First-principles data

With DFT (PBEsol), we obtain for Pd8SiS in P-4, tetragonal a mean atomic volume of 14 Å3/atom. Calculations on GeSbTe3 in R-3, rhombohedral with HSE06 hybrid DFT yield a mean atomic volume of 35 Å3/atom. With HSE06 hybrid DFT, we obtain for LiMgH3 in Pnma, orthorhombic a mean atomic volume of 9 Å3/atom. With r2SCAN+rVV10, we obtain for LiAs2O6 in C2/m, monoclinic a mean atomic volume of 10 Å3/atom. Calculations on Zn2W3O8 in R-3m, rhombohedral with r2SCAN+U yield a mean atomic volume of 11 Å3/atom. With r2SCAN meta-GGA, we obtain for Hf2PbB in P6_3/mmc, hexagonal a mean atomic volume of 19 Å3/atom. Calculations on GeV2O4 in Fd-3m, cubic with r2SCAN+U yield a mean atomic volume of 11 Å3/atom. Calculations on In4Se in I4/m, tetragonal with r2SCAN+rVV10 yield a mean atomic volume of 25 Å3/atom. Calculations on DyTaN2Se in P3m1, trigonal with r2SCAN meta-GGA yield a mean atomic volume of 16 Å3/atom. Calculations on tungsten aluminum boride MAB phase with r2SCAN meta-GGA yield a mean atomic volume of 12 Å3/atom. With HSE06+D3, we obtain for Sb4Te3Se3 in R3m, rhombohedral a mean atomic volume of 28 Å3/atom. Calculations on RuO2H in P21 (no spin) with r2SCAN meta-GGA yield a mean atomic volume of 8 Å3/atom. With r2SCAN meta-GGA, we obtain for DyNiGa4 in Cmcm a mean atomic volume of 17 Å3/atom. With PBE0, we obtain for CsReO4 (cesium perrhenate) in F-43m, cubic a mean atomic volume of 26 Å3/atom. Calculations on Ba2GeSb4S10 in P42/mbc with r2SCAN+rVV10 yield a mean atomic volume of 26 Å3/atom. When it is measured, the volume is 25.66 Å³/atom (293 K, diffraction). With r2SCAN meta-GGA, we obtain for VRe in Pm-3m, cubic a mean atomic volume of 14 Å3/atom. With r2SCAN meta-GGA, we obtain for Bi3Rh3O11 in Pn-3, cubic a mean atomic volume of 12 Å3/atom. Calculations on CdIn3SnP5 in C222_1, orthorhombic with r2SCAN+rVV10 yield a mean atomic volume of 25 Å3/atom. With r2SCAN meta-GGA, we obtain for PbSc2S4 in Pnma, orthorhombic a mean atomic volume of 22 Å3/atom. Experimentally, PbSc2S4 (Pnma) has a volume of 21.40 Å³/atom (diffraction). Calculations on Mg4Ti2O5N in P-3m1, trigonal with r2SCAN meta-GGA yield a mean atomic volume of 9 Å3/atom. Calculations on BaTi(CN2)F4 in C2/m, monoclinic with r2SCANh yield a mean atomic volume of 14 Å3/atom. Calculations on V2RuSi in Pma2 with r2SCAN meta-GGA yield a mean atomic volume of 13 Å3/atom. Calculations on KGaTe2 in C2/c, monoclinic with r2SCAN+rVV10 yield a mean atomic volume of 35 Å3/atom. Calculations on W3MoTe8 in P6_3/mmc, hexagonal with r2SCAN+rVV10 yield a mean atomic volume of 26 Å3/atom.